DFT results

1. AlHgEu2 (Fm-3m): r2SCAN average v_F 2.279 10⁵ m/s, max. atomic spin moment m_s 6.502 μ_B
2. ZnTi (R-3m): MACE-MPA-0 (machine-learned potential) E_form -0.02 eV per atom
3. Sr2CrHfO6 (Fm-3m): r2SCAN+rVV10 (remark: doubtful: it includes the strain energy of another functional's geometry) E_form -3.26 eV per atom
4. ordered CdS0.75Te0.25 (P3m1): PBEsol0 theoretical band gap 1.06 eV
5. ordered W0.5Mo0.5SSe (Pm), (001)-plane biaxial strain: -1.5%, cell clamped out of plane: PBEsol theoretical band gap 0.72 eV; vs observed: W0.5Mo0.5SSe (alloy, P63/mmc): optical gap 1.74 eV (nanostructure, UV-Vis absorbance)
6. Be2Li2CSe (P4mm): PBE+D3(BJ) bulk modulus B 85 GPa
7. ScInN2 (P4/mmm), -1% uniaxial strain along [110]: PW91 volume per atom 12.3 Å3/atom
8. β-Y2Si2O7 (C2/m), +1.5% biaxial strain in the (100) plane: PET-OMat-S (machine-learned potential) volume per atom 13.6 Å3/atom; vs observed: unstrained Y2Si2O7 (C2/m): volume 12.91 Å³/atom (100 K, diffraction)
9. Ag2AuI3 (P-3m1): PBE (remark: doubtful: it includes the strain energy of another functional's geometry) E_form -0.11 eV per atom
10. Ga2FeCr (P4/mmm), uniaxially strained by +2.4% along [110]: PBE magnetic moment per atom 0.00 μ_B/atom
11. ordered Sn0.25Si0.75C (Pmm2): PET-MAD-S 1.6 (machine-learned potential) G_VRH 152.3 GPa, E_Hill 361.3 GPa, Voigt-Reuss-Hill Poisson ratio ν_VRH 0.186, H_V (empirical estimate) 23.00 GPa, polycrystalline P-wave velocity 9.396 km/s, transverse elastic wave velocity in the polycrystal 5.835 km/s
12. ordered Mg0.25Cd0.75S0.5Se0.5 (Cm), (001) biaxial strain, ε = -1%: HSE06@PBE theoretical E_g (direct) 1.915 eV